First-principles data

## YGe2 (No. 12)
optPBE-vdW results
density of states within about 0.2 eV of the Fermi level: 0.459 states/eV per atom
energy relative to the AlB2 type structure: -39.01 meV/atom

## Mo4ReS9Te (No. 8)
rVV10 results
net moment: 0.03 μB per atom

## Al5NAs2Sb2 (No. 160)
PBEsol results
density of states within about 0.2 eV of the Fermi level: 0.125 states/eV per atom

## BrI (No. 63), optimized starting from the Cmc2_1 phase
rev-vdW-DF2 results
energy of formation: -0.39 eV per atom
experimental value: BrI (Cmc21): formation enthalpy -10.3 kJ/mol (298 K)

## Y2S2Te (I4/mmm)
PBEsol results
density: 4.717 g/cm³
mean distance to the nearest neighbour: 2.834 Å
lattice constant a: 4.399 Å
lattice constant c: 13.44 Å
mean distance from the Y site to its 4 nearest neighbours: 2.628 Å

## SrHfP2O8 (No. 164)
HSE06 results
calculated smallest direct gap: 6.201 eV
hole mass (harmonic mean over directions): 2.039 m_e

## Ta2Au2C (No. 166)
PBEsol results
bulk modulus: 211 GPa

## MgZnPt6 (No. 225), (111) biaxial strain, ε_∥ = -2.4%, ε_⊥ = 0
r²SCAN results
density of states within about 0.2 eV of the Fermi level: 0.801 states/eV per atom
energy relative to the unstrained cell: 30.22 meV/atom
mean in-plane stress, positive in tension: -14.66 GPa

## BaLaGe2 (Cmcm)
r²SCAN results
volume: 30.3 Å³ per atom

## MgCd2SSe2 (No. 44)
MACE-MPA-0 (machine-learned potential) results
remark: without LO-TO splitting
top optical phonon: 294 cm⁻¹

## MgGa2SiN4 (No. 121)
PBEsol results
elastic constant C13: 153.2 GPa
elastic constant C33: 234.5 GPa
elastic constant C44: 158.7 GPa
Poisson's ratio (Hill average): 0.266
longitudinal speed of sound in a polycrystal: 8.318 km/s
transverse speed of sound in a polycrystal: 4.695 km/s

## CV2 (No. 164), -1% equibiaxial strain in (11-20)
PBEsol results
volume: 10.4 Å³ per atom
experimental value: unstrained CV2 (Pbcn): volume 10.99 Å³/atom (diffraction)

## HfZr2Pt4Ge4 (No. 71), keeping the HfZr2Ni4Ge4 lattice
PET-OMat-S (machine-learned potential) results
bulk modulus: 317 GPa

## Cs2K2ZnBi2 (No. 166)
N12 results
bulk modulus: 9 GPa

## Ta3CoAu2Zn6 (No. 65)
r²SCAN results
remark: not the ground state
density of states within about 0.4 eV of the Fermi level: 0.383 states/eV per atom
spin polarisation near the Fermi level: -6.76 %
shear modulus (Hill average): 62.08 GPa
Young's modulus (Hill average): 164.1 GPa
largest spin moment on one atom: 1.755 μB
Poisson's ratio (Hill average): 0.321

## Ca2CoNi3 (No. 12), keeping the Ca2CoPt3 lattice
PET-OMat-S (machine-learned potential) results
bulk modulus: 43 GPa

## Ga2SiSe (Cm)
r2SCAN-L results
volume: 23.4 Å³ per atom

## Ti4PdCu (No. 123)
r²SCAN results
density of states within about 0.2 eV of the Fermi level: 0.548 states/eV per atom

## VNiGe (No. 187), under +4.5% shear between [0001] and [1-100]
MS1 results
density of states within about 0.2 eV of the Fermi level: 0.991 states/eV per atom
mean Fermi velocity: 1.954 10⁵ m/s

## Li2CuTaS4 (No. 7)
PET-MAD-S 1.6 (machine-learned potential) results
lowest optical phonon at the zone centre (negative if imaginary): 57.94 cm⁻¹

## CrPd2Ag (P4/mmm), at 8 GPa
HSE06 results
density of states within about 0.2 eV of the Fermi level: 0.422 states/eV per atom
spin polarisation near the Fermi level: 51.95 %
largest spin moment on one atom: 3.741 μB

## Pb2Zn2SeTe3 (P-4m2), at 1.5 GPa
LDA results
volume: 30.9 Å³ per atom

## Hf2NiSi3 (Fmmm)
MACE-MPA-0 (machine-learned potential) results
shear modulus (Hill average): 82.24 GPa
Young's modulus (Hill average): 207.9 GPa
Poisson's ratio (Hill average): 0.264
longitudinal speed of sound in a polycrystal: 5.379 km/s
transverse speed of sound in a polycrystal: 3.047 km/s
elastic Debye temperature: 403.6 K

## WSnTe4 (No. 8)
r2SCAN+rVV10 results
energy of formation: 0.12 eV per atom

## Ca3MgZn2N2As2 (Pm)
PET-OMat-S (machine-learned potential) results
volume: 18.8 Å³ per atom

## CO2-III, under uniaxial strain of -1.2% in the [100] direction
rev-vdW-DF2 results
hole mass (harmonic mean over directions): 2.849 m_e
energy relative to the unstrained cell: 0.249 meV/atom
uniaxial stress, positive in tension: -0.165 GPa

## WMo2Si2C5 (R3m)
PET-OMAD-S (machine-learned potential) results
energy of formation: 0.31 eV per atom

## TiWAl10 (No. 149), +0.5% equibiaxial strain in (0001)
rVV10 results
remark: doubtful
largest spin moment on one atom: 0.064 μB

## Tl3WO3F3 (No. 146)
TASK results
remark: doubtful
mean electron mass: 3.68 electron masses

## FeB-type MnB (Pnma), -1.5% uniaxial strain along [010]
PBEsol+DMFT results
largest lasting moment of a d shell in the paramagnet: 1.104 μB
largest instantaneous moment of a d shell: 2.162 μB
mass enhancement of the quasiparticles: 2.651

## Zr2FeAu (No. 26)
r²SCAN results
energy of formation: -0.22 eV per atom

## CdZnS2 (No. 115), (110) biaxial strain, ε_∥ = +1.6%, ε_⊥ = 0
HSE06@PBE results
calculated smallest direct gap: 2.348 eV